DFT results

[r2SCAN+rVV10] Zn8SeS7 (Pmn21): ΔEf = -0.95 eV per atom
[r²SCAN] Mg3SnN (Pm-3m): average volume per atom = 16.6 Å³/atom
[r²SCAN] MgNb3O6 (P-62m, No. 189): bulk modulus K = 152 GPa
[HSE06, as a correction to r2SCAN+rVV10] (NH4)2ThW6(S2)6(S6)S2Br8Cl6 (P-1, No. 2), (001)-oriented surface: HSE06-calculated ionization energy (IE) = 5.30 eV, electron affinity χ calculated with HSE06 = 2.28 eV
[r²SCAN] AgInGeS4 (I-4), (211) surface: γ_surf = 0.43 J m-2
[r²SCAN] Fe5Co9NiSi5 (P2_1, No. 4), (100)-oriented surface: Ead (intact H2O, r2SCAN) = -0.58 eV
[r2SCAN+U] CuMgTi2O6 (P-1, No. 2): average volume per atom = 10.3 Å³/atom
[HSE06] BeGaPSe (Pmn2_1, No. 31): magnetization M = 0.00 μ_B/atom
[r²SCAN] Mg11CdZn12O24 (Pm, No. 6): r2SCAN high-frequency relative permittivity = 3.49
[r²SCAN] Zr2Ga (P63/mmc): ΔEf = -0.49 eV per atom [experiment: Zr2Ga (I4/mcm): formation enthalpy = -160 kJ/mol, or -0.553 eV per atom (give or take 0.022, by direct synthesis calorimetry)]
[r²SCAN] LaTaO4 (P2/c): density = 7.69 g/cm^3, formation energy with respect to competing phases = -52 meV atom⁻¹, atomization energy per atom = 7.37 eV per atom
[r²SCAN] TaW4Pb (P4/nmm): magnetization M = 0.00 μ_B/atom
[r²SCAN] Hf2Ta4Rh7Sb6As (P1, No. 1): average volume per atom = 20.3 Å³/atom
[r²SCAN] Ba4CuZn3Si19 (R3c): average vacancy-set energy = 1.89 eV
[HSE06] α-ZnP2 (P43212): calculated energy gap = 2.13 eV [experiment: band gap = 2.14 eV (300 K, indirect absorption edge)]
[r2SCAN+rVV10] Ta2HgC (P6_3/mmc, No. 194), (0001)-oriented surface: γ_surf = 2.06 J m-2
[r²SCAN] Ca4Ni13 (R-3m, No. 166): shear elastic modulus = 40 GPa, Young's modulus (Y) = 104 GPa
[r²SCAN] Sc3ZrP4 (Pm-3m, No. 221): average volume per atom = 18.6 Å³/atom
[r2SCAN+rVV10] Na3GeTe3 (P2_1/c, No. 14): ionisation energy of a hydrogen-like donor = 61.42 meV, aB* of a hydrogen-like donor = 9.9 Å, static dielectric constant for point-charge screening = 12.4
[G0W0 from r2SCAN (with r2SCAN's spin-orbit coupling added)] Mg3Se2S (Immm, No. 71): smallest direct bandgap in single-shot GW (G₀W₀) with spin–orbit effects = 3.87 eV, calculated offset of the smallest direct gap above the band gap in G0W0 with SOC = 0.09 eV
[r²SCAN] YSc2Mo4Ge2Si2 (Immm, No. 71): shear elastic modulus = 63 GPa, Young's modulus (Y) = 165 GPa
[LDA] Ni2SiP3 (R-3): ΔEf = -0.39 eV per atom
[r2SCAN+rVV10] BaIr4Al5 (P4/nmm, No. 129) (remark: the magnetic order is undecided): largest atom-resolved magnetic moment = 0.08 Bohr magnetons, μ_0M_s = 0.02 T, magnitude of the spin polarization at the Fermi level = 1 %
[r²SCAN] V2C (P-31m, No. 162): average volume per atom = 10.8 Å³/atom [experiment: V2C (Pbcn): volume = 10.99 Å³/atom (diffraction)]
[r2SCANh] Si16C15N (Pm, No. 6): ΔEf = -0.30 eV per atom
[r2SCAN+rVV10] K8HC15O(OH)7 (P-1, No. 2): ΔEf = -0.86 eV per atom
[r²SCAN] ScRh2Si2 (I4/mmm, No. 139), (001)-oriented surface (remark: on the Sc side of (001), next to Sc): E_ads(dissociated H2, adjacent fragments, r2SCAN) = -0.55 eV
[r²SCAN] SrCaLaBiO6 (Pc, No. 7), (001)-oriented surface (remark: may be polar): γ_surf = 1.25 J m-2
[r²SCAN] SnTa3S6 (P63/mcm), (0001) surface: work function φ = 4.21 eV
[r²SCAN] NiMn3Mo2N6 (R3m, No. 160): average volume per atom = 9.6 Å³/atom
[r²SCAN] Be3BN3 (P6_3/mmc, No. 194): ΔEf = -1.09 eV per atom
[HSE06+TS (on r2SCAN+rVV10's structures)] BiMnSbSeS3 (Cmc21), scheme: MBD-FI, parts: layers: E_exf (HSE06+TS) = 28.1 meV Å⁻²